Calculated properties

crystal, space group, experiment, functional, result
cubic perovskite BZO, -, "smallest direct gap = 4.86 eV (cubic perovskite, UV-visible transmittance)", WC, calculated smallest valence-to-conduction band gap at the same k-point 3.329 eV
GdNb6Sn5, R-3m, -, PBE+U, maximum spin magnetic moment on a single atom 6.920 μB